Calculated properties

r2SCAN run on MgBaF₂Cl₂ in #8 finished: lattice constant a = 18.40 Å, unit cell dimension b = 4.039 Å, c-axis lattice parameter = 6.941 Å, crystal density = 3.538 g cm⁻³, ⟨dNN⟩ = 2.257 Å, conventional unit-cell parameter β = 100.0 °
PBE+D3 run on AlBAs₂ in #156 finished: theoretical energy gap = 0.25 eV
PBEsol run on Cu₂Pt in #164 finished: density of electronic states g(E) within roughly 0.2 eV on either side of the Fermi level = 0.339 states/eV per atom, Fermi-surface average of vF = 8.595 10⁵ m/s
PBE0@PBE run on ordered Sn₀.₂₅Ge₀.₇₅O₂ in #5, keeping the SnSi₃O₈ lattice finished: theoretical energy gap = 5.35 eV
r2SCAN run on InY₂N₃ in #164 finished: electron band mass = 0.44 m₀
GW (G₀W₀@PBE) run on marcasite iron disulfide in #58, +1% biaxial strain parallel to (001) finished: theoretical energy gap = 0.70 eV
PBE run on InCsO₂ in #194, under 16 GPa finished: atomic volume = 15.3 Å³ per atom
PBEsol run on ordered Sn₀.₁₂₅Si₀.₈₇₅C in #156 (remark: without LO-TO splitting) finished: maximum zone-center phonon frequency (no LO-TO splitting) = 934 cm-1
PBE run on K2SnTe3 in Cmce, -0.75% biaxial strain in the (010) plane finished: longest Sn–neighbour distance in the first coordination sphere = 2.867 Å, relative change in the (010) interplanar spacing = 0.470 %
PBE run on BiIn₂ in #227 finished: atomic volume = 29.7 Å³ per atom
MACE-MPA-0 (machine-learned potential) run on Na₂ZnSiO₄ (sodium zinc orthosilicate) in #20 (remark: without LO-TO splitting) finished: maximum zone-center phonon frequency (no LO-TO splitting) = 909 cm-1
PBE run on MoNbS₄, ultrathin sheet finished: ⟨dNN⟩ = 2.437 Å, distance between the outermost atomic planes = 3.155 Å, lattice constant a = 3.264 Å, unit cell dimension b = 11.33 Å, Nb-site bond length averaged over the 6 nearest neighbours = 2.470 Å
LDA run on GeInSb₃S₇ in #156 finished: hole effective mass mh* harmonically averaged over directions = 0.733 m₀
LDA run on epsilon-gallium telluride finished: atomic volume = 29.2 Å³ per atom [experiment: GaTe (C2/m): volume = 29.94 Å³/atom (diffraction)]
PBE run on GeSi3C3Sn in Cm, +1% biaxial strain in the (100) plane finished: atomic volume = 14.3 Å³ per atom
PBEsol run on FeGe2 in Fmmm finished: lattice constant a = 4.882 Å, unit cell dimension b = 8.229 Å, c-axis lattice parameter = 8.254 Å, crystal density = 8.056 g cm⁻³, ⟨dNN⟩ = 2.492 Å, shortest bond length from Ge to its first coordination sphere = 2.515 Å [experiment: FeGe2 (tetragonal, I4/mcm): density = 7.7 g/cm³]